Computed values

When As4 Cd1 Ga4 Se1 in R3m, No. 160 (+1% uniaxial strain along [11-20]) is calculated with hybrid DFT (HSE06), the calculated band gap is 1.12 eV.
When alpha-Cr (-0.5% biaxial strain in the (001) plane) is calculated with DFT (LDA), the calculated band gap is 0.00 eV. As measured, unstrained Cr (Im-3m) has a band gap of 0 eV (a metal, no gap).
We ran DFT (r2SCAN) on LaYTa2O8 in P2 and found that its calculated band gap is 4.45 eV.
We ran hybrid DFT (HSE06) on BaSbO3 in C2/m (+2.25% uniaxial strain along [001]) and found that its calculated band gap is 1.56 eV. Experiment gives unstrained BaSbO3 (breathing-distorted cubic perovskite, Fm-3m) a smallest direct gap of 2.54 eV (powder, 300 K, diffuse reflectance spectroscopy).
When ordered BaZn0.5Mg0.5 in Imm2, No. 44 (on the lattice of Ba2ZnAl) is calculated with hybrid DFT (HSE06), the calculated band gap is 0.00 eV.
We ran sX-LDA on Ba1 N3 Ru1 in Pmc2_1, No. 26 and found that its calculated band gap is 0.00 eV.
We ran GW (G0W0 from HSE06) on monoclinic Ba2BiTaO6 (+1.5% uniaxial strain along [001]) and found that its calculated band gap is 3.73 eV. As measured, Ba2BiTaO6 (R-3) has a band gap of 3.2 eV (film, 40 nm, optical absorption).
We ran HSE06+D3(BJ) on Hf1 S6 Ta1 Zr1 in Cm, No. 8 and found that its calculated band gap is 0.00 eV.
We ran hybrid DFT (HSE06) on W2 Zr5 in R-3m, No. 166 and found that its calculated band gap is 0.00 eV.
When Mo1 S8 Ti2 W1 in Imm2, No. 44 is calculated with PBEsol+DMFT, the calculated band gap is 0.00 eV.
We ran rMS-RPBEl on Al1 As4 N3 Sb6 in R3m, No. 160 and found that its calculated band gap is 0.00 eV.
When As3 Li1 O8 in C2/m, No. 12 is calculated with DD-r2SCANH, the calculated band gap is 4.43 eV.
We ran hybrid DFT (HSE06) on FeCu4S5 in I-4 and found that its calculated band gap is 0.00 eV.
We ran LDA (VWN) on W2CoAl3 in R-3m (-3% biaxial strain in the (0001) plane) and found that its calculated band gap is 0.00 eV.
We ran sX-LDA on Al5 As1 Ga1 P5 in P3m1, No. 156 (-1.2% biaxial strain in the (0001) plane) and found that its calculated band gap is 1.48 eV.
When C4H5ClN2O4 in P2_1/c, No. 14 is calculated with revPBE0, the calculated band gap is 5.46 eV.
We ran LC-ωPBE on Bi1 Na2 S2 Sc1 Se2 in P2/m, No. 10 and found that its calculated band gap is 6.74 eV.
When C2 N2 S4 in P2_1/c, No. 14 is calculated with HSE06+D3(BJ), the calculated band gap is 3.97 eV.
When K1 Na1 O6 Ta2 in Amm2, No. 38 (at 2.5 GPa) is calculated with optB88-vdW, the calculated band gap is 2.16 eV.
We ran OFR2 on As1 Cu1 Nb6 P1 in P-6, No. 174 (+2.4% biaxial strain in the (0001) plane) and found that its calculated band gap is 0.00 eV.
We ran PBE0 on B1 Cu1 Hg1 Te4 Zn1 in I-4, No. 82 and found that its calculated band gap is 1.71 eV.
When Au7 La1 O12 in Im-3, No. 204 (on the lattice of LaCu7O12) is calculated with AM05, the calculated band gap is 0.00 eV.
We ran DFT (PBEsol) on Pt4CuAl3 in P2/m and found that its calculated band gap is 0.00 eV.
We ran TM on Ta2O5 in C2/m (at 3 GPa) and found that its calculated band gap is 2.20 eV. In experiments on Ta2O5 (phase not stated) at ambient pressure, the band gap is 4.2 eV (300 K).
We ran MN12-SX on Bi2S3 in P31c and found that its calculated band gap is 1.75 eV. In the lab, Bi2S3 (orthorhombic, Pnma) shows a band gap of 1.3 eV.
When Au2 Ca1 Ga2 Sr1 in P-3m1, No. 164 is calculated with hybrid DFT (HSE06), the calculated band gap is 0.00 eV.
We ran BEEF-vdW on P4 S9 in P2_1/c, No. 14 and found that its calculated band gap is 2.58 eV.
We ran rSCAN on Ag1 Cu1 F6 in P312, No. 149 (+3.6% shear strain between [1-100] and [0001]) and found that its calculated band gap is 0.00 eV.
When Ag1 Cu1 Ga2 Ta4 in Pm, No. 6 is calculated with DFT (r2SCAN), the calculated band gap is 0.00 eV.
When Cd3 In1 Pd18 Ta2 in I4mm, No. 107 is calculated with DFT (r2SCAN), the calculated band gap is 0.00 eV.
We ran MS1 on C13H10N4S5 in C2 and found that its calculated band gap is 0.70 eV.
When C2 Ge1 Sn1 V4 in P-6m2, No. 187 is calculated with hybrid DFT (HSE06), the calculated band gap is 0.00 eV.